Calculated properties

At the DFT (PBEsol) level, tetragonal Ag1 Br2 Cs1 [P4/nmm] shows a volume of 34 Å3/atom. Experiment gives Ag1 Br2 Cs1 (Cmcm) a volume of 33.86 Å³/atom (diffraction). According to DFT (PBEsol), tetragonal ordered Sn₀.₁₂₅Ge₀.₁₂₅Si₀.₇₅ [P4̄2m] has a volume of 22 Å3/atom. At the DFT (PBEsol) level, SrCoO6Cl [P312] shows a volume of 12 Å3/atom. According to PET-MAD-S 1.6 (machine-learned potential), orthorhombic Be1 F1 H1 [I2₁2₁2₁] (under biaxial strain of -3% in the (100) plane) has a volume of 10 Å3/atom. At the DFT (PBEsol) level, γ′-NbCo₃ shows a volume of 12 Å3/atom. According to r2SCAN meta-GGA, WRh2 [Cmcm] has a volume of 14 Å3/atom. According to DFT (PBEsol), rhombohedral Al2 N1 P1 [R3m] (under biaxial strain of -1.5% in the (0001) plane) has a volume of 15 Å3/atom. At the PET-OMat-S (machine-learned potential) level, rhombohedral Ag1 Ni1 [R3̄m] shows a volume of 14 Å3/atom.